r2SCAN meta-GGA predicts that Na$_2$MgC$_4$ [I$\bar{4}$2d, #122] has a formation enthalpy of 0.19 eV atom⁻¹. r2SCAN meta-GGA predicts that Ca$_2$Pt$_3$Sn [P6/mmm, #191] has a formation enthalpy of -0.76 eV atom⁻¹. DFT (PBE) predicts that RbAgSm$_2$S$_4$ [Cmcm, #63] has a theoretical density of 4.95 g/cc and a decomposition energy ΔE$_d$ (compound minus competing phases) of -2 meV per atom. r²SCAN+D4 predicts that PH$_4$Cl$_3$ [Cmc2$_1$, #36] has a theoretical density of 1.80 g/cc and a decomposition energy ΔE$_d$ (compound minus competing phases) of 8 meV per atom. r²SCAN+rVV10 predicts that LaAc$_2$O$_4$Br [P4/mmm, #123] has a theoretical density of 7.33 g/cc and an E$_{coh}$ of 6.61 eV atom⁻¹. As measured, Zn2TaN3 (alloy, P63mc) has a band gap of 2.4 eV (film, UV-Vis absorption). HSE06 hybrid DFT gives Zn$_2$TaN$_3$ [Cmc2$_1$, #36] a computed energy gap of 3.51 eV. r2SCAN meta-GGA predicts that orthorhombic MoCoOs2 [Cmcm] has a formation enthalpy of 0.00 eV atom⁻¹. Measurements on As2O3 (P21/c) find a density of 4020 kg/m³, or 4.02 g/cm³ (monoclinic (claudetite II)) and a cohesive energy of 4.1007 eV per atom (claudetite, 0 K). r²SCAN+rVV10 gives claudetite II (As2O3) [P21/c] a theoretical density of 4.11 g/cc, a decomposition energy ΔE$_d$ (compound minus competing phases) of 7 meV per atom and an E$_{coh}$ of 4.23 eV atom⁻¹. r2SCAN meta-GGA predicts that U$_5$Si$_2$PO [Cmcm, #63] has a mean atomic volume of 19.8 Å3/atom. r²SCAN+rVV10 predicts that Y$_2$MnS$_4$ [Cmc2$_1$, #36] has a largest atomic magnetic moment of 4.32 Bohr magnetons, a magnetisation μ$_{0M}$ of 0.00 T and an energetic preference for ferromagnetism over the lowest-lying alternative ordering of -12 meV per magnetic atom. r²SCAN+rVV10 gives 3R-Fe$_2$Ga$_2$S$_5$ a theoretical density of 4.00 g/cc and an E$_{coh}$ of 4.12 eV atom⁻¹. DFT (PBE) gives NaBF4 [I-42m] a magnetic moment per atom of 0.00 μB/atom. r2SCAN meta-GGA gives NaMoTe2 [R-3m] a formation enthalpy of -0.48 eV atom⁻¹. In the lab, NiCr2O4 (Fddd) shows an ordered moment of 1.83 μB (for Ni, 2 K, neutron powder diffraction). In the lab, NiCr2O4 (phase not stated) shows a saturation moment per atom of 0.043 μB (saturation magnetisation at low temperature). r2SCAN meta-GGA predicts that nickel chromite [C2/m, #12] has a largest atomic magnetic moment of 2.39 Bohr magnetons and a magnetisation μ$_{0M}$ of 0.16 T. HSE06 hybrid DFT gives orthorhombic LiThFeH5 [C2221] a computed minimum direct energy gap of 1.21 eV. HSE06 hybrid DFT gives barium pyrosulfate [P$\bar{1}$, #2] a mean atomic volume of 17.1 Å3/atom. diffusion Monte Carlo on cohesion (with LDA's fixed nodes, against r²SCAN+rVV10) gives zircon-type yttrium arsenate [I4$_1$/amd, #141] a DMC correction to E$_{coh}$ of -0.01 eV atom⁻¹. DFT (PBE) predicts that La$_3$Re$_2$O$_{10}$ [C2/m, #12] has a formation enthalpy of -2.61 eV atom⁻¹. r2SCAN meta-GGA predicts that Ag$_2$PdBr$_6$ [P$\bar{3}$1c, #163] has a magnetic moment per atom of 0.00 μB/atom. r2SCAN meta-GGA gives LiWSe$_2$ [P$\bar{1}$, #2] a magnetic moment per atom of 0.00 μB/atom. r²SCAN+rVV10 predicts that Cs$_3$Ag$_2$AuBi$_2$ [C2/m, #12] has a magnetic moment per atom of 0.00 μB/atom. r2SCAN meta-GGA predicts that BaSrSbI [R3m] has a magnetic moment per atom of 0.00 μB/atom. r²SCAN+rVV10 gives Li$_2$CdSe$_2$ [P3m1, #156] a theoretical density of 4.50 g/cc and an E$_{coh}$ of 3.10 eV atom⁻¹. r2SCAN meta-GGA predicts that BaRuH8 [Cmcm] has a mean atomic volume of 10.8 Å3/atom. HSE06 hybrid DFT gives Sr$_3$CdCl$_8$ [R$\bar{3}$m, #166] a computed energy gap of 4.28 eV. r2SCAN meta-GGA gives LaCrOSe$_2$ [Pnma, #62] a current spin polarization along the optimal direction of 0.0 %, a largest altermagnetic band splitting of 0.00 eV, an average altermagnetic (AM) splitting of opposite-spin bands of 0.000 eV and a stabilization energy of the best altermagnetic state over the best non-altermagnetic state of -0.8 meV per magnetic atom. HSE06 with spin-orbit coupling predicts that CaLu$_2$Ag$_2$S$_5$ [Cm, #8] has an offset of the lowest direct bandgap above the fundamental bandgap (HSE06 hybrid functional with spin–orbit interaction) of 0.10 eV and an E$_g$(HSE06) − E$_g$(HSE06+SOC) of 0.02 eV. r2SCAN meta-GGA gives Ca$_2$Ir$_3$Si [R$\bar{3}$m, #166] a formation enthalpy of -0.70 eV atom⁻¹. Measurements on BiOBr (P4/nmm) find a formation enthalpy of -297 kJ/mol, or -1.03 eV/atom. HSEsol predicts that BiOBr [P213] has a formation enthalpy of -0.94 eV atom⁻¹. r2SCAN meta-GGA gives Cr$_5$Ga$_3$ [I4/mcm, #140] a magnetic moment per atom of 0.00 μB/atom. r²SCAN+U with independent particles and HSE06's gap, where absorption reaches 1 per μm predicts that LiMnF$_4$ [P2$_1$/c, #14] (gap: HSE06, wavelength: 589, thickness: 500) (remark: by direct transitions alone, 0.10 eV above the indirect gap) has an E(α = 1 μm⁻¹) of 3.84 eV. r2SCAN meta-GGA predicts that CsZnAsSe$_4$ [I$\bar{4}$, #82] has a mean atomic volume of 32.7 Å3/atom.